Calculated properties

According to DFT (LDA), CsCl-type TiRe has a density of states N(E) averaged over approximately E$_{F}$ ± 0.2 eV of 0.689 states/eV per atom, a mean Fermi speed of 6.766 10⁵ m/s, a VRH shear modulus G of 92.31 GPa, a Hill-averaged Young's modulus of 247.7 GPa, a stiffness matrix element C11 of 411.4 GPa and a stiffness matrix element C12 of 186.2 GPa. According to vdW-DF-cx, calcite-type GaBO3 in R-3c has a m$_{e}$* of 0.54 m_0. At the DFT (LDA) level, Lu$_{2}$VPO$_{8}$ in I$\bar{4}$m2 shows a calculated bandgap energy of 3.2 eV. According to DFT-PBEsol, zinc-blende AlP (+3% biaxial strain in the (001) plane) (remark: doubtful: the result may have an error that comes from the set-up or the analysis) has a m$_{e}$* of 0.36 m_0. According to DFT-PBEsol, KLiTe in P4/nmm has a mean atomic volume of 29 A^3/atom. In experiments on it, the volume is 30.12 Å³/atom (diffraction). At the PET-OMAD-S (machine-learned potential) level, PbF$_{2}$ in Fm$\bar{3}$m (at 10 GPa) shows a longitudinal sound velocity v$_{l}$ (polycrystalline) of 4.078 km/s, an aggregate shear-wave velocity V$_{S}$ of 1.520 km/s and a Debye temperature from elastic constants of 206.5 K. In experiments on PbF2 (fluorite, Fm-3m) at ambient pressure, the longitudinal speed of sound is 3.43 km/s (polycrystal), the transverse speed of sound is 1.7 km/s (single crystal, 298 K, Hill average of single-crystal constants, resonance) and the Debye temperature is 218.8 K (single crystal, 298 K, from elastic constants, from Hill average velocities, resonance). According to DFT-PBEsol, beta-Li$_{3}$Sb (-1.6% biaxial strain in the (001) plane) has a calculated bandgap energy of 0.7 eV. Measurements on unstrained Li3Sb (β, Fm-3m) find a band gap of 1.25 eV. At the DFT-PBEsol level, RuRh$_{2}$Al$_{3}$ in P$\bar{3}$m1 shows an E$_{f}$ of -1.0 eV/atom. According to DFT-PBEsol, cubic SrF$_{2}$ has a mean atomic volume of 16 A^3/atom. Experimentally, SrF2 (Fm-3m) has a volume of 16.26 Å³/atom (diffraction). According to DFT-PBEsol, monoclinic ZrO$_{2}$ (at 6 GPa) (remark: doubtful) has a m$_{e}$* of 1.46 m_0. At the DFT-PBEsol level, Ti$_{2}$CGe MAX phase in P6$_{3}$/mmc (+1.5% uniaxial strain along [0001], other dimensions held) shows a density of states N(E) averaged over approximately E$_{F}$ ± 0.2 eV of 0.397 states/eV per atom, a ΔE vs. the undeformed cell of 2.699 meV per atom and a σ$_{uniaxial}$ (tensile > 0) of 4.436 GPa. At the PET-OMAD-S (machine-learned potential) level, CsCl-type IrGa shows a VRH shear modulus G of 72.19 GPa, a Hill-averaged Young's modulus of 195.2 GPa, a stiffness matrix element C11 of 290.4 GPa, a stiffness matrix element C12 of 184.8 GPa, a stiffness matrix element C44 of 89.06 GPa and a VRH Poisson's ratio of 0.352. According to DFT-PBEsol, half-Heusler TiCoSb (at 8 GPa) has a unit-cell parameter a of 5.729 Å, a ρ of 8.074 g/cc, an average nearest-neighbor distance of 2.481 Å, a distance from antimony to the closest atom in its first coordination shell of 2.481 Å, a maximum first-shell bond length around antimony of 2.481 Å and a relative volume change of -4.494 %. Experimentally, TiCoSb (half-Heusler, MgAgAs type, F-43m) at ambient pressure has a = 5.882 Å (ceramic, 300 K, X-ray powder diffraction with Ge standard). At the DFT-PBE level, Ba$_{4}$TeSe$_{3}$ in Pm$\bar{3}$m shows a hole eff. mass (directional harmonic avg.) of 0.353 m_0. At the DFT (r2SCAN) level, Ti$_{2}$HfC$_{2}$N in I4mm shows a stiffness matrix element C33 of 571.8 GPa, a stiffness matrix element C44 of 201.3 GPa, a free-carrier plasma energy averaged over all directions of 5.062 eV, a bare in-plane plasma frequency ω$_{p}$,ab of 4.934 eV, a c-axis unscreened plasma energy of 5.308 eV and a product of resistivity and electron mean free path, averaged over directions of 12.90 10⁻¹⁶ Ω m². At the PET-OMAD-S (machine-learned potential) level, Pb$_{2}$CdSTe$_{2}$ in P$\bar{3}$m1 shows a stiffness matrix element C44 of 27.22 GPa, a VRH Poisson's ratio of 0.317, a longitudinal sound velocity v$_{l}$ (polycrystalline) of 3.085 km/s, an aggregate shear-wave velocity V$_{S}$ of 1.598 km/s and a Debye temperature from elastic constants of 174.2 K.